Simulation summary

1. CaNi₃ (space group R3̄m, No. 166): revTPSS volume 13.9 Å³ per atom
2. Sc2NiGaSi5 (space group Amm2): r2SCAN volume 16.2 Å³ per atom
3. Ni₆SbTe₂ (space group I4̄m2, No. 119): r²SCAN+rVV10 volume 15.8 Å³ per atom
4. LiAsF6 (space group R-3): r²SCAN+rVV10 volume 11.0 Å³ per atom
5. Sc₃GeS₂ (space group P3̄m1, No. 164): r2SCAN volume 18.9 Å³ per atom
6. BaIn₄Se₇ (space group Pmn2₁, No. 31): r²SCAN+rVV10 volume 29.7 Å³ per atom
7. Li2CdI4 (space group I-42m): r²SCAN+rVV10 volume 35.7 Å³ per atom
8. BaFeTeO₆ (space group C2, No. 5): r2SCAN volume 14.9 Å³ per atom
9. Zr3SnO8 (space group I-42m): r²SCAN+rVV10 volume 11.3 Å³ per atom
10. Sm₂PbTe (space group I4₁/amd, No. 141): r²SCAN+rVV10 volume 31.4 Å³ per atom
11. BaNb₂O₆ (space group Pmma, No. 51): HSE06 volume 14.0 Å³ per atom; vs expt.: BaNb2O6 (P21/c): volume = 13.86 Å³/atom (diffraction)
12. TlSb (space group C2/m, No. 12): r2SCAN volume 33.0 Å³ per atom; vs expt.: TlSb (Pm-3m): volume = 28.76 Å³/atom (diffraction)
13. Na2TlCl3 (space group Pmc21): optB86b-vdW volume 25.5 Å³ per atom
14. S (space group R3̄, No. 148): r²SCAN+rVV10 volume 23.1 Å³ per atom; vs expt.: volume = 24.10 Å³/atom (diffraction)
15. La₆Mg₂₃P (space group Fm3̄m, No. 225): r2SCAN volume 26.0 Å³ per atom; vs expt.: volume = 26.12 Å³/atom (298 K, diffraction)
16. Ta₂Cr₂C₃ (space group R3̄m, No. 166): PBEsol volume 10.6 Å³ per atom